First-principles data

Formula  Symmetry  Case  Functional  Remark  Result  experiment
VWO5  Amm2, #38  -  r2SCAN  -  formation energy -2.34 eV atom⁻¹  -
SnPbSi2Ge4  I-4, #82  -1% equibiaxial strain in (001)  GFN1-xTB (tight binding)  -  volume 25.8 Å^3/atom  -
Ni2ReSn  Fm-3m  -  PBEsol  -  volume 13.6 Å^3/atom  -
TiS2  P63mc, #186  -  PBE+D3(BJ)  -  volume 18.5 Å^3/atom  TiS2 (C2/m): volume = 39.12 Å³/atom (diffraction)
Mg5S4Se  R3m  -  PBEsol  -  m_e* 0.24 m0  -
HfSSe  R3m, #160  uniaxial [1-100] strain of +1%  PET-MAD-S 1.6 (machine-learned potential)  -  volume 24.6 Å^3/atom  -
ordered MoSi1.5Ge0.5  Amm2, #38  -  PET-OMAD-S (machine-learned potential)  -  lowest Γ-point phonon frequency excluding acoustic modes (imaginary reported as negative) 181.9 1/cm  -
CsLaTi2O6  P4/mmm, #123  -  PBE  doubtful  m_e* 0.66 m0  -